Simulation summary

- Ti3ZrO8 (Cmmm), shear strain of +4.5% between the [100] and [010] directions: r2SCAN+D3(BJ)-ATM hole mass (harmonic mean over directions) 2.935 m_e, energy relative to the unstrained cell 3.117 meV/atom, shear stress 2.059 GPa
- Fe3AlSi (Pm-3m): GGA-PBE largest spin moment on one atom 1.760 μB
- RbCs3 (Fm-3m), biaxial ε_∥ = +1%, (111) plane: GGA-PBEsol lattice constant a 11.82 Å, density 1.947 g/cm³, mean distance to the nearest neighbour 5.069 Å, shortest distance from Cs to its first shell of neighbours 5.067 Å, longest distance from Cs to its first shell of neighbours 5.136 Å, strain normal to the (111) plane -0.404 %
- InBi (indium bismuthide) (P4/nmm), uniaxial strain ε = -2.4% along [001]: r2SCAN+D3(BJ) (remark: doubtful) density of states within about 0.2 eV of the Fermi level 0.282 states/eV per atom
- ReNbS2Te2 (P-6m2): r2SCAN+D3(BJ) density 7.477 g/cm³, mean distance to the nearest neighbour 2.595 Å, lattice constant a 3.417 Å, lattice constant c 13.15 Å, mean distance from the Nb site to its 6 nearest neighbours 2.770 Å
- bcc iron (Im-3m): GGA-PBEsol elastic constant C44 125.4 GPa, largest spin moment on one atom 2.084 μB, Poisson's ratio (Hill average) 0.296, longitudinal speed of sound in a polycrystal 6.409 km/s, transverse speed of sound in a polycrystal 3.450 km/s, elastic Debye temperature 518.7 K; vs experimental value: C44 = 116.6 GPa (bcc, single crystal, 300 K, adiabatic), ordered moment = 2.18 μB (for Fe, spin moment, 3d plus 4s, neutron diffraction), Poisson's ratio = 0.28 (welded), longitudinal speed of sound = 5950 m/s (polycrystal, electrolytic), transverse speed of sound = 3.22 km/s, Debye temperature = 453 K (calorimetric, heat capacity Debye fit)
- alpha-cesium lead bromide, under biaxial strain of +1.5% in the (001) plane, other dimensions fixed: LDA theoretical smallest direct gap 1.250 eV
- Sc3AlN (Pm-3m), on the lattice of Sc3InN: MACE-MPA-0 (machine-learned potential) shear modulus (Hill average) 72.47 GPa, Young's modulus (Hill average) 170.0 GPa, elastic constant C11 158.4 GPa, elastic constant C12 50.72 GPa, elastic constant C44 88.44 GPa, Poisson's ratio (Hill average) 0.173; vs experimental value: unstrained Sc3AlN (cubic, Pm-3m): Young's modulus = 249 GPa
- Hg2STe (R-3m): GGA-PBE volume 25.3 Å³/atom
- CrWO6 (P4/mmm), biaxial ε_∥ = -1%, (001) plane: r²SCAN strain normal to the (001) plane 0.216 %
- AgPt3 (Pm-3m), lattice fixed to that of Pt3Sn: r²SCAN density of states within about 0.2 eV of the Fermi level 0.933 states/eV per atom, mean Fermi velocity 4.150 10⁵ m/s
- SrCdF4 (P4/mmm): PBE+D3(BJ) (remark: doubtful: it includes the strain energy of another functional's geometry) energy of formation -3.05 eV/atom
- In4Cu3Ni5 (P3m1), uniaxial strain ε = +2% along [0001]: r²SCAN theoretical band gap 0.00 eV
- Pb3ZrTi2O9 (P4mm), +0.75% biaxial strain in the (001) plane: GGA-PBE lattice constant a 3.951 Å, lattice constant c 13.69 Å, density 7.400 g/cm³, mean distance to the nearest neighbour 2.042 Å, shortest distance from Zr to its first shell of neighbours 1.937 Å, longest distance from Zr to its first shell of neighbours 2.075 Å
- Fe2SeTe (P4/nmm), uniaxial strain ε = +1% along [110]: PBE+D3(BJ) mean transverse strain -0.264 %
- Ag6YSc (R-3m): SevenNet-l3i5 (machine-learned potential) (remark: without LO-TO splitting) top optical phonon 183 cm-1
- MoW3Te8 (P-6m2): GLLB-SC mean electron mass 0.48 m_e
- Sn5Ge3O8 (Cm): rev-vdW-DF2 hole mass (harmonic mean over directions) 1.679 m_e
- Ru2SrPbO6 (Amm2): LDA density of states within about 0.2 eV of the Fermi level 0.596 states/eV per atom
- GeSi9C2 (Pm), uniaxial strain ε = +1% along [100]: GGA-PBEsol longest distance from C to its first shell of neighbours 2.049 Å, mean transverse strain -0.337 %
- cubic perovskite NbSrO3 (Pm-3m), -1.5% strain along [110], no Poisson relaxation: r²SCAN energy relative to the unstrained cell 2.742 meV/atom, uniaxial stress, positive in tension -4.594 GPa
- In2GaAlO6 (P-6m2), -0.8% uniaxial strain along [0001]: HSE06@PBE theoretical smallest direct gap 3.491 eV
- antifluorite lithium sulfide (Fm-3m): WC volume 15.6 Å³/atom; vs experimental value: volume = 15.62 Å³/atom (diffraction)
- orthorhombic La-123, at a pressure of 5 GPa: GGA-PBEsol theoretical band gap 0.00 eV